1. WVO5 (space group Pmn2_1): MACE-MPA-0 (machine-learned potential) (remark: without LO-TO splitting) highest zone-center phonon 821 cm-1
2. fluorite calcium fluoride: DFT-r2SCAN (remark: without LO-TO splitting) highest zone-center phonon 330 cm-1 [measured: highest zone-centre phonon 320 cm⁻¹ (fluorite, Raman spectroscopy)]
3. tin dioxide (space group Pbcn), using the TiO2 cell parameters: rigid-ion Morse (force field) (remark: without LO-TO splitting) highest zone-center phonon 984 cm-1 [measured: unstrained SnO2 (P42/mnm): highest zone-centre phonon 781 cm⁻¹ (Raman)]
4. SnHgSe2 (space group R-3m): PET-OMat-S (machine-learned potential) (remark: without LO-TO splitting) highest zone-center phonon 123 cm-1
5. carbon (space group Fd-3m), (111) biaxial strain, ε = +0.5%: AIREBO (force field) (remark: without LO-TO splitting) highest zone-center phonon 1625 cm-1 [measured: unstrained C (diamond, Fd-3m): highest zone-centre phonon 1332 cm⁻¹ (single crystal, T2g, Raman)]
6. SnHfS2Se2 (space group P2/m): PBE+D3(BJ) (remark: without LO-TO splitting) highest zone-center phonon 307 cm-1
7. purple plague (AuAl2) (space group Fm-3m), -0.75% uniaxial strain along [001]: EAM (force field) (remark: without LO-TO splitting) highest zone-center phonon 194 cm-1
8. silicon disulfide (space group P2_1/c): PET-OMAD-S+D3(BJ) (machine-learned potential) (remark: without LO-TO splitting) highest zone-center phonon 595 cm-1 [measured: SiS2 (bulk chain structure of edge-sharing tetrahedra, Ibam): highest zone-centre phonon 630 cm⁻¹ (Raman)]